Simulation summary

With hybrid DFT (HSE06), we obtain for NaCrO2 (C2/m) a largest atomic spin magnetic moment of 2.846 μB.
Calculations on Cl12NiTa2 (P-1, no. 2) (under uniaxial strain of -3.6% in the [100] direction) with PBEsol+SOC yield a largest atomic spin magnetic moment of 1.394 μB and a largest absolute orbital contribution to an atom's magnetic moment of 0.145 μB.
With PBEsol+SOC, we obtain for Cd2Mn2SSe3 (P1, no. 1) a largest atomic spin magnetic moment of 4.214 μB and a largest absolute orbital contribution to an atom's magnetic moment of 0.011 μB.
Calculations on Br3Fe (R-3, no. 148) (pressure: 1 GPa) with mBEEF yield a largest atomic spin magnetic moment of 3.896 μB. As measured, Br3Fe (R-3) at ambient pressure has an ordered moment of 4.9 μB (single crystal, for Fe, 4.8 K, single-crystal neutron diffraction).
Calculations on Br6HfV (P-31m, no. 162) (spin-parallel state) with r2SCAN+D3(BJ) yield a largest atomic spin magnetic moment of 2.454 μB.
Calculations on Li3O4U (I4/mmm, no. 139) with mBEEF yield a largest atomic spin magnetic moment of 1.074 μB.
Calculations on OPu (R-3m, no. 166) (under uniaxial strain of +1.6% in the [1-100] direction) with DFT (r2SCAN) yield a largest atomic spin magnetic moment of 4.999 μB.
Calculations on Br6Ni2Zn (P-31m, no. 162) (using the CdNi2Br6 cell parameters) with DD-r2SCANH yield a largest atomic spin magnetic moment of 1.642 μB.
With hybrid DFT (HSE06), we obtain for MnS3Sn (P21/m, no. 11) a largest atomic spin magnetic moment of 3.554 μB.
With HISS, we obtain for BiCrSe2 (R-3m, no. 166) a largest atomic spin magnetic moment of 3.133 μB.
Calculations on FeCuC5N6O (I4mm) (+1.6% biaxial strain in the (110) plane) with WC yield a largest atomic spin magnetic moment of 0.620 μB.
With DFT (PBEsol), we obtain for Fe3Pd4Si (I4/mmm, no. 139) (remark: not the ground state) a largest atomic spin magnetic moment of 2.889 μB.
Calculations on K2NiPbO4 (P2/m) (spins alternating (010) planes) with GAM yield a largest atomic spin magnetic moment of 1.503 μB.
Calculations on Cl6CoTi (R-3, no. 148) (using the MnTiCl6 cell parameters) with hybrid DFT (HSE06) yield a largest atomic spin magnetic moment of 2.716 μB and an optical transition energy (median) of 6.780 eV.
With DFT (PBE), we obtain for B6Cr2Ni21 (Fm-3m, no. 225) a largest atomic spin magnetic moment of 2.640 μB.
With HSE12, we obtain for rutile O2V (P42/mnm, no. 136) (under uniaxial strain of -2.25% in the [110] direction) a largest atomic spin magnetic moment of 0.888 μB.
With r2SCAN+D3(BJ), we obtain for HfS6VZr (Cm, no. 8) (opposite spins on successive (010) layers) a largest atomic spin magnetic moment of 1.080 μB and a total energy referenced to the ferromagnetically initialised calculation of 2.08 meV per V atom.
Calculations on ClNU (P4/nmm, no. 129) with rVV10 yield a largest atomic spin magnetic moment of 1.614 μB.
With DFT-LDA, we obtain for Cl3V (C2/c, no. 15) (pressure: 2 GPa) a largest atomic spin magnetic moment of 1.881 μB.
With DFT-LDA, we obtain for TiVPtS6 (Cm) (-3% biaxial strain in the (010) plane) a largest atomic spin magnetic moment of 0.817 μB, an elastic strain energy of 12.61 meV atom⁻¹ and a mean biaxial stress (tension positive) of -4.238 GPa.
Calculations on CsFe2P2 (I4/mmm, no. 139) (using the CsFe2As2 cell parameters) with DFT (PBEsol) (remark: doubtful) yield a largest atomic spin magnetic moment of 0.189 μB.
Calculations on Ag2PuCl6 (C2/m) with DFT (r2SCAN) yield a largest atomic spin magnetic moment of 4.391 μB.
With PBEsol+SOC, we obtain for NiSnCl6 (R-3) a largest atomic spin magnetic moment of 1.401 μB and a largest absolute orbital contribution to an atom's magnetic moment of 0.144 μB.
With HSE12s, we obtain for CrMo2NPd (P4/mmm, no. 123) (remark: doubtful) a largest atomic spin magnetic moment of 3.161 μB.